Computed values

| Compound | Space group | Functional | Volume [Å³ per atom] | measured |
|---|---|---|---|---|
| CsCuS$_{6}$ | P-1, triclinic | BEEF-vdW | 29 | volume 25.24 Å³/atom (diffraction) |
| ErAu$_{2}$ | I4/mmm, tetragonal | MACE-MPA-0 (a learned potential that was trained on PBE), at its own relaxed structure and not DFT's | 21 | volume 19.94 Å³/atom (diffraction) |
| C14 ScFe$_{2}$ | P6$_{3}$/mmc, hexagonal | rVV10 | 14 | ScFe2 (Fd-3m): volume 14.53 Å³/atom (diffraction) |
| CsErZnTe$_{3}$ | Cmcm, orthorhombic | PBEsol | 35 | volume 35.01 Å³/atom (153 K, diffraction) |
| HgIn2S4 | Fd-3m | LAK | 24 | volume 22.57 Å³/atom (diffraction) |
| LuAu2 | I4/mmm | HSE06+D3 | 19 | - |
| La3Se4 | I-43d | LDA | 25 | volume 26.45 Å³/atom (diffraction) |
| B2 ScAg | Pm-3m, cubic | HSE06 | 20 | volume 19.86 Å³/atom (diffraction) |
| hcp magnesium | - | BLYP | 23 | volume 23.24 Å³/atom (diffraction) |
| V$_{6}$O$_{13}$ (hexavanadium tridecaoxide) | C2/m, monoclinic | PBEsol, at 300 K with vibrations, on the crystal relaxed again in that | 11 | volume 11.49 Å³/atom (diffraction) |
| t-sodium thiophosphate | - | HSEsol | 21 | volume 21.44 Å³/atom (300 K, diffraction) |
| CuSO4 | Pnma | MACE-MPA-0 (a learned potential that was trained on PBE), at its own relaxed structure and not DFT's | 12 | volume 11.30 Å³/atom (diffraction) |